Calculated properties

Within HSE06 hybrid DFT, a neutral P-on-As antisite in Al6P3AsSb2 (P3m1) (48-atom cell) is found to have an average outward movement of the atoms coordinating the defect site of -0.056 Å and a maximum host-atom displacement of 0.062 Å.
Within r2SCAN meta-GGA, Be6NiZn (#166) is found to have an electronic density of states near the Fermi level (within about 0.2 eV) of 0.185 states/eV per atom.
Experimentally, undoped ZnSiAs2 (I-42d) has a band gap of 1.7 eV. Within OFR2, tellurium at the arsenic position (TeAs) in chalcopyrite ZnSiAs2 (Te doping level: 5%) is found to have a theoretical width of the largest electronic gap close to EF of 1.201 eV and a theoretical electronic gap between occupied and empty levels of 0.000 eV.
Within PBEsol+D3(BJ), the (10-10) surface of CsMgBr3 (P63/mmc) (6.5 Å film) is found to have an ionization energy of 5.63 eV.
HfZrPt2GaBi (#82) was studied in PET-OMAD-S (machine-learned potential), where its bulk modulus B0 equals 137 GPa.
Nitrogen at the sulfur position (NS) (site 2 of 3) in Li3PS4 (#31) (1 of 16 replaced) was studied in HSE06 hybrid DFT, where its theoretical width of the largest electronic gap close to EF equals 2.363 eV, its theoretical electronic gap between occupied and empty levels equals 1.461 eV, its total magnetization of the cell equals 1 Bohr magnetons and its largest atomic spin magnetic moment equals 0.505 Bohr magnetons.
Sr3CaAu8Al4 (Imm2) was studied in r2SCAN meta-GGA, where its volume equals 23.1 Å³/atom.
Selenium at the phosphorus position (SeP) (site 1 of 2) in LaYIr2P2O2 (#99) (1 of 8 replaced) was studied in HSE06 hybrid DFT, where its electronic density of states near the Fermi level (within about 0.4 eV) equals 0.141 states/eV per atom.